First-principles data

- Lu<sub>5</sub>Si<sub>3</sub> (P6<sub>3</sub>/mcm, No. 193): B3LYP volume per atom 23 Å^3/atom [measured: volume = 22.35 Å³/atom (diffraction)]
- α-SnSe (Pnma, No. 62): PBE+D3 volume per atom 26 Å^3/atom [measured: SnSe (Fm-3m): volume = 27.27 Å³/atom (diffraction)]
- SrB<sub>4</sub>O<sub>7</sub> (Pmn2<sub>1</sub>, No. 31): B3LYP volume per atom 9 Å^3/atom [measured: volume = 8.42 Å³/atom (diffraction)]
- braunite (Mn<sub>7</sub>SiO<sub>12</sub>): HSE06+D3 (remark: D3 may have made this false) volume per atom 10 Å^3/atom [measured: volume = 10.33 Å³/atom (diffraction)]
- Nb<sub>3</sub>Ir (Pm-3n, No. 223): rVV10 volume per atom 18 Å^3/atom [measured: volume = 16.89 Å³/atom (diffraction)]
- Pb<sub>4</sub>Ga<sub>4</sub>GeS<sub>12</sub> (P-42<sub>1</sub>c, No. 114): HSE volume per atom 25 Å^3/atom [measured: volume = 23.43 Å³/atom (293 K, diffraction)]
- AlBr<sub>3</sub> (P2<sub>1</sub>/c, No. 14): r²SCAN-L volume per atom 34 Å^3/atom [measured: volume = 33.86 Å³/atom (diffraction)]
- Ni3Sn-type Mg<sub>3</sub>Cd: r²SCAN+rVV10 volume per atom 21 Å^3/atom
- L12 YPt3 (Pm-3m): revTPSS volume per atom 17 Å^3/atom [measured: volume = 16.84 Å³/atom (diffraction)]
- Gd3Ga5O12 (Ia-3d): RPBE volume per atom 13 Å^3/atom [measured: volume = 11.87 Å³/atom (diffraction)]
- Cs2AgSbCl6 double perovskite (Fm-3m): HSE volume per atom 31 Å^3/atom [measured: volume = 30.32 Å³/atom (213 K, diffraction)]
- sulvanite Cu<sub>3</sub>VS<sub>4</sub> (P-43m, No. 215): BLYP volume per atom 22 Å^3/atom [measured: volume = 19.59 Å³/atom (diffraction)]
- La2Ti2O7 (P21): BLYP volume per atom 14 Å^3/atom [measured: volume = 12.65 Å³/atom (diffraction)]
- BiSbTeSe<sub>2</sub> (R3m, No. 160): r²SCANh volume per atom 31 Å^3/atom
- fluorite-type PrH<sub>2</sub>: HSE06+D3 volume per atom 14 Å^3/atom [measured: volume = 13.99 Å³/atom (diffraction)]
- B1 CdO: GGA-PBE volume per atom 14 Å^3/atom [measured: volume = 12.95 Å³/atom (diffraction)]